Task: estimate the PBEsol result for SmScSi [I4/mmm].
Answer: lattice constant a 4.241 Å, lattice constant c 15.68 Å, density 5.264 g/cm³ and mean distance to the nearest neighbour 2.938 Å
In the lab, SmScSi (I4/mmm) shows a = 4.255, c = 15.56 Å (diffraction).

Q: What does r2SCAN give for Ag₅Si [Amm2, orthorhombic] (uniaxial strain ε = +2% along [100])?
A: The lattice constant a is 4.778 Å, the lattice constant b is 2.852 Å, the lattice constant c is 14.99 Å, the density is 9.228 g/cm³, the mean distance to the nearest neighbour is 2.841 Å and the shortest distance from Si to its first shell of neighbours is 2.833 Å.

Task: estimate the r²SCAN+rVV10 result for Hf₄ZrSe₈Te₂ [P3m1, trigonal].
Answer: lattice constant a 3.798 Å, lattice constant c 31.70 Å, density 7.096 g/cm³, mean distance to the nearest neighbour 2.699 Å, shortest distance from Hf to its first shell of neighbours 2.649 Å and longest distance from Hf to its first shell of neighbours 2.875 Å

Task: estimate the r2SCAN result for Ag₂CO₃ [P2₁/m, monoclinic] (uniaxial strain ε = +0.75% along [100]).
Answer: lattice constant a 3.198 Å, lattice constant b 9.657 Å, lattice constant c 4.889 Å, density 6.077 g/cm³, mean distance to the nearest neighbour 1.599 Å and shortest distance from C to its first shell of neighbours 1.288 Å
As measured, Ag2CO3 (P21/m) has a = 4.852, b = 9.553, c = 3.255 Å (diffraction structure refinement, on the paper's own axes). As measured, unstrained Ag2CO3 (P21/m) has a density of 6.08 g/cm³ (298 K).

Q: What does HSE06 give for Ag₃LaGa₂O₆ [C2/m, monoclinic] (uniaxial strain ε = -1% along [100])?
A: The lattice constant a is 5.524 Å, the lattice constant b is 9.724 Å, the lattice constant c is 6.496 Å, the density is 6.916 g/cm³, the mean distance to the nearest neighbour is 2.065 Å and the shortest distance from Ag to its first shell of neighbours is 2.077 Å.

Task: estimate the PBEsol result for MnFe2Ga [P4/mmm].
Answer: lattice constant a 3.545 Å, lattice constant c 3.677 Å, density 8.493 g/cm³ and mean distance to the nearest neighbour 2.507 Å

Task: estimate the r2SCAN result for BaCaTi₂O₆ [Amm2, orthorhombic] ((010)-plane biaxial strain: -3%).
Answer: lattice constant a 7.584 Å, lattice constant b 5.673 Å, lattice constant c 5.448 Å, density 5.230 g/cm³, mean distance to the nearest neighbour 2.022 Å and shortest distance from Ca to its first shell of neighbours 2.483 Å

Task: estimate the PBEsol result for TiFeCoAl [F4̄3m, cubic].
Answer: lattice constant a 5.736 Å, density 6.676 g/cm³ and mean distance to the nearest neighbour 2.484 Å
Experiment gives it a = 5.851 Å (powder, room-temperature XRD refinement).

Task: estimate the HSE06 result for NaBaLaBr₆ [P3, trigonal] ((0001)-plane biaxial strain: +0.5%).
Answer: lattice constant a 8.223 Å, lattice constant c 4.771 Å, density 4.629 g/cm³, mean distance to the nearest neighbour 3.132 Å, shortest distance from La to its first shell of neighbours 3.129 Å and longest distance from La to its first shell of neighbours 3.184 Å

Q: What does r2SCAN give for K₂ZrTaO₆ [Fm3̄m, cubic]?
A: The lattice constant a is 8.174 Å, the density is 5.429 g/cm³ and the mean distance to the nearest neighbour is 2.179 Å.

Task: estimate the PBEsol result for MnRu₂Li [R3̄m, rhombohedral] (external pressure of 3 GPa).
Answer: lattice constant a 4.044 Å, lattice constant c 9.888 Å, density 9.391 g/cm³, mean distance to the nearest neighbour 2.471 Å, shortest distance from Mn to its first shell of neighbours 2.471 Å and longest distance from Mn to its first shell of neighbours 2.476 Å

Q: What does r2SCAN give for Ba₃SrTa₄Ir₄ [I4mm, tetragonal]?
A: The lattice constant a is 6.424 Å, the density is 10.07 g/cm³ and the mean distance to the nearest neighbour is 2.896 Å.

Task: estimate the HSE06+D3 result for C₅H₄O₃ [P2₁/c, monoclinic] (external pressure of 6 GPa).
Answer: lattice constant a 4.770 Å, lattice constant b 5.440 Å, lattice constant c 14.64 Å, density 1.970 g/cm³, mean distance to the nearest neighbour 1.138 Å and shortest distance from C to its first shell of neighbours 1.070 Å
When C5H4O3 (P21/c) is measured, a = 5.108, b = 5.854, c = 16.014 Å (120 K, X-ray diffraction, on the paper's own axes).

Q: What does r2SCAN give for SrAuAs [P6̄m2, hexagonal] ((0001)-plane biaxial strain: -1.2%)?
A: The lattice constant a is 4.399 Å, the lattice constant c is 4.401 Å, the density is 8.095 g/cm³, the mean distance to the nearest neighbour is 2.813 Å, the shortest distance from Au to its first shell of neighbours is 2.540 Å and the longest distance from Au to its first shell of neighbours is 2.540 Å.

Task: estimate the PBEsol result for FeCuSi [Cmcm].
Answer: lattice constant a 3.934 Å, lattice constant b 6.814 Å, lattice constant c 4.976 Å, density 7.345 g/cm³ and mean distance to the nearest neighbour 2.342 Å

Task: estimate the r²SCAN+D3(BJ) result for C₉H₅N [P1̄, triclinic].
Answer: lattice constant a 3.761 Å, lattice constant b 8.776 Å, lattice constant c 10.17 Å, density 1.300 g/cm³, mean distance to the nearest neighbour 1.147 Å and shortest distance from H to its first shell of neighbours 1.081 Å